Computed values

triclinic Li2Cd2BrCl5 in P1, no. 1 by r2SCAN -> volume 22.4 Å³ per atom
triclinic ZrSn3Te5Se3 in P1, no. 1 by LDA -> formation energy -0.36 eV per atom
tetragonal NiFe2ZnN in P4/mmm, no. 123 by PBEsol -> calculated band gap 0.00 eV
orthorhombic barium zirconium trisulfide in Cmmm, no. 65 by HLE16 -> calculated smallest direct gap 1.090 eV [measured: BaZrS3 (distorted perovskite, Pnma): band gap 1.81 eV (ceramic, 300 K, photoluminescence)]